Computed values

Task: estimate the sX-LDA result for M'-TaYO$_4$ [No. 13].
Answer: calculated VBM–CBM gap 5.36 eV
Experimentally, it has an optical gap of 5.1 eV (at an unstated temperature, from absorption and luminescence, on a powder).

Q: What does r²SCAN+SOC give for orthorhombic Ag$_5$Ir [No. 65]?
A: The volume per atom is 16.6 Å³ per atom.

Task: estimate the HSE06 result for orthorhombic ordered ZnS$_{0.75}$Se$_{0.25}$ [No. 38].
Answer: calculated VBM–CBM gap 2.83 eV

Task: estimate the r2SCAN result for monoclinic AlGaInYP$_4$ [No. 6].
Answer: mean first-shell distance ⟨R⟩ for the P site 2.474 Å

Q: What does HSE06 give for monoclinic Ti$_4$PbO$_9$ [No. 5]?
A: The lowest optical-branch frequency at the BZ center (negative for an imaginary mode) is 29.39 cm-1.

Task: estimate the r2SCAN result for orthorhombic BaSb$_2$O$_6$ [No. 55].
Answer: lowest optical-branch frequency at the BZ center (negative for an imaginary mode) 69.61 cm-1

Task: estimate the PBEsol result for cubic Cu$_4$ScMg [No. 216] ([111] axis strained by +2%, remaining dimensions unchanged).
Answer: lowest optical-branch frequency at the BZ center (negative for an imaginary mode) 114.0 cm-1

Task: estimate the WC result for rhombohedral BiLu$_2$SbO$_6$ [No. 146] ((0001) in-plane biaxial strain of -1%).
Answer: calculated minimum direct band gap 3.018 eV

Q: What does PET-OMAD-S (machine-learned potential) give for ScZrW4 [F-43m] (-0.75% biaxial strain in the (111) plane)?
A: The volume per atom is 17.9 Å³ per atom.

Q: What does PET-OMat-S (machine-learned potential) give for Ir5Ni [P4/mmm]?
A: The lowest optical-branch frequency at the BZ center (negative for an imaginary mode) is 77.15 cm-1.

Task: estimate the r2SCAN result for tetragonal Bi$_2$ZnMgLi$_2$ [No. 115] (in the Li$_2$MgZnSb$_2$ lattice).
Answer: lowest optical-branch frequency at the BZ center (negative for an imaginary mode) 43.05 cm-1

Task: estimate the AM05 result for Na3MnH6 [R-3] (-2.4% biaxial strain in the (11-20) plane).
Answer: highest spin moment of any atom 2.116 μB

Q: What does r²SCANh give for Sn2Ge3SiN8 [R3m] (-0.75% uniaxial strain along [0001])?
A: The calculated VBM–CBM gap is 2.81 eV.

Task: estimate the B1WC result for cubic BiRh$_4$Zr$_4$Sb$_3$ [No. 215] (remark: doubtful: it includes the strain energy of another functional's geometry).
Answer: enthalpy of mixing ΔH$_{mix}$ from the F$\bar{4}$3m end members ZrRhSb and ZrRhBi 1.659 meV/atom

Q: What does HISS give for hexagonal AgPdLa$_2$Ge$_2$ [No. 187]?
A: The calculated VBM–CBM gap is 0.00 eV.

Q: What does MACE-MPA-0 (machine-learned potential) give for Nb4W3Al [Pmmm] (remark: without LO-TO splitting)?
A: The ω$_{max}$(Γ) is 308 cm-1.

Q: What does r2SCAN give for trigonal Y$_2$S$_3$ [No. 164]?
A: The lowest optical-branch frequency at the BZ center (negative for an imaginary mode) is 91.40 cm-1, the mean electronic dielectric constant ε$_∞$ is 6.303 and the isotropically averaged refractive index n(λ → ∞) is 2.511.
As measured, Y2S3 (P21/m) has a refractive index of 2.61 (at 589 nm, only one index listed).

Q: What does PBEsol give for tetragonal AlP [No. 136] ((100) in-plane biaxial strain of +1%)?
A: The energy difference ΔE with respect to the unstrained lattice is 1.461 meV/atom and the average in-plane stress (tensile positive) is 1.139 GPa.

Q: What does LDA give for tetragonal SnNi$_6$V [No. 123]?
A: The calculated VBM–CBM gap is 0.00 eV.

Task: estimate the r2SCAN result for tetragonal In$_4$CsI$_5$ [No. 87] (remark: without LO-TO splitting).
Answer: ω$_{max}$(Γ) 109 cm-1

Task: estimate the r2SCAN result for tetragonal Sn$_2$ZnHgAs$_4$ [No. 82] (remark: without LO-TO splitting).
Answer: ω$_{max}$(Γ) 232 cm-1

Task: estimate the PBEsol result for monoclinic K$_3$Cs$_5$S$_2$Se$_2$ [No. 8].
Answer: lowest optical-branch frequency at the BZ center (negative for an imaginary mode) 34.45 cm-1, mean electronic dielectric constant ε$_∞$ 3.550 and isotropically averaged refractive index n(λ → ∞) 1.884

Task: estimate the HSE03 result for orthorhombic AlZn$_2$Ag$_4$ [No. 65] (remark: doubtful).
Answer: density of states N(E) averaged over approximately E$_F$ ± 0.2 eV 0.260 states/eV per atom

Task: estimate the HSE06 result for tetragonal Al$_4$Fe$_5$Si [No. 123] ((110) in-plane biaxial strain of -3%) (remark: doubtful: the cell isn't fully relaxed).
Answer: volume per atom 11.2 Å³ per atom

Task: estimate the PBEsol result for trigonal HfTiZr$_4$N$_6$ [No. 156].
Answer: C$_{33}$ 448.9 GPa, C$_{44}$ 197.3 GPa, ν (Hill average) 0.249, polycrystalline longitudinal sound velocity 7.717 km/s, aggregate shear-wave velocity V$_S$ 4.461 km/s and Debye temperature Θ$_D$ from the average sound velocity 656.4 K

Task: estimate the PET-OMat-S (machine-learned potential) result for MoIr3 [P63/mmc] (remark: without LO-TO splitting).
Answer: ω$_{max}$(Γ) 219 cm-1

Q: What does HSE06 give for cubic W [No. 229] ([111] axis strained by +1%, remaining dimensions unchanged)?
A: The calculated VBM–CBM gap is 0.00 eV.
Experimentally, unstrained W (Im-3m) has a band gap of 0 eV (a metal, no gap).

Task: estimate the PBEsol result for rhombohedral AlZn$_2$Ba [No. 166].
Answer: C$_{13}$ 21.13 GPa, C$_{33}$ 70.77 GPa, C$_{44}$ 15.47 GPa, orientationally averaged unscreened plasma frequency 4.892 eV, in-plane Drude plasma frequency 5.412 eV and intraband plasma frequency ω$_p$ (E ∥ c) 3.633 eV

Q: What does PBEsol+DMFT give for cubic Ni$_3$Li [No. 221]?
A: The largest lasting magnetic moment of any d shell in the paramagnetic regime is 0.275 μB, the max. d-shell μ$_{inst}$ is 1.004 μB and the quasiparticle mass enhancement is 2.209.

Task: estimate the LDA result for Na2SrSbF [P4/mmm].
Answer: electron effective mass m* 0.17 m₀

Task: estimate the LDA result for hexagonal Zn$_2$Ba$_2$SiGe [No. 187].
Answer: density of states N(E) averaged over approximately E$_F$ ± 0.2 eV 0.346 states/eV per atom

Task: estimate the r2SCAN result for Ge2SeTe [R-3m].
Answer: volume per atom 24.3 Å³ per atom